* Ge₂Mg₂SeTe₃ (P4/mmm): PET-OMat-S (machine-learned potential) formation energy from the elements -0.50 eV/atom
* wolframite-type ScNbO₄ (P2/c), biaxially strained by -1% in the (001) plane: PBEsol (remark: doubtful) reciprocal of the direction-averaged inverse hole effective mass 2.638 m_e
* FeB-type TiSi (Pnma), +1% biaxial strain in the (100) plane: PBEsol unit-cell parameter a 6.400 Å, b lattice parameter 3.657 Å, unit-cell edge length c 5.014 Å, ρ_calc 4.298 g/cm3, average nearest-neighbor distance 2.486 Å, shortest Si–neighbor distance in the first coordination shell 2.407 Å; vs experiment: TiSi (Pnma): a = 6.55, b = 3.64, c = 4.99 Å (published cell of synthetic TiSi, on the paper's own axes); unstrained TiSi (FeB type, Pnma): density 4.34 g/cm³
* KYTi₂O₆ (Amm2): LDA electron band mass 1.16 m_e
* ordered Mn₃Ga₀.₅Al₀.₅ (Cmmm), (001) in-plane biaxial strain of +2.4%, no out-of-plane cell relaxation: PBEsol average nearest-neighbor distance 2.579 Å, shortest Ga–neighbor distance in the first coordination shell 2.579 Å, maximum first-shell Ga–neighbour separation r_max 2.699 Å
* TiNbN₂ (P4/mmm), uniaxial strain ε = +1% along [100]: PBE unit-cell edge length c 4.320 Å, ρ_calc 6.822 g/cm3, average nearest-neighbor distance 2.160 Å, shortest Nb–neighbor distance in the first coordination shell 2.160 Å, maximum first-shell Nb–neighbour separation r_max 2.181 Å, ⟨ε_⊥⟩ -0.336 %
* WSSe (P3̄m1): PBE0@PBE computed minimum direct band gap 2.896 eV; vs experiment: WSSe (alloy, P63/mmc): optical gap 1.77 eV (1 layer, micro-photoluminescence peak)
* ScGaO3 (R32): PBEsol electron band mass 0.44 m_e
* Zr₃CN₂ (I4/mmm): MACE-MPA-0 (machine-learned potential) VRH shear modulus G 166.4 GPa, polycrystalline Young's modulus (Hill) 409.4 GPa, C11 466.5 GPa, C12 168.0 GPa, C13 118.9 GPa, C33 529.8 GPa
* CdPtH6 (R-3), at 6 GPa: LDA volume per atom 7.7 Å^3/atom
* HfMoC₂O₈ (I4̄m2), under 1.5 GPa: PBEsol density of states within about 0.4 eV of the Fermi energy 0.277 states/eV per atom
* LaYO₃ (P3m1): HSE03 computed minimum direct band gap 5.715 eV
* RuNi₃Ge₂Si₂ (Pm): PET-OMat-S (machine-learned potential) formation energy from the elements -0.36 eV/atom
* HfTa₂MoC₄ (R3m), +3% axial strain along [11̄00] at fixed cross-section: PBEsol density of states within about 0.2 eV of the Fermi energy 0.333 states/eV per atom, strain energy 17.29 meV/atom, tension-positive uniaxial stress 16.33 GPa
* InAs (P63mc), on the lattice of InSb: PBEsol minimum optical phonon frequency ω_min at the Γ point (imaginary modes negative) 45.86 cm⁻¹
* MoTe2, sheet: HSE06 computed bandgap 1.60 eV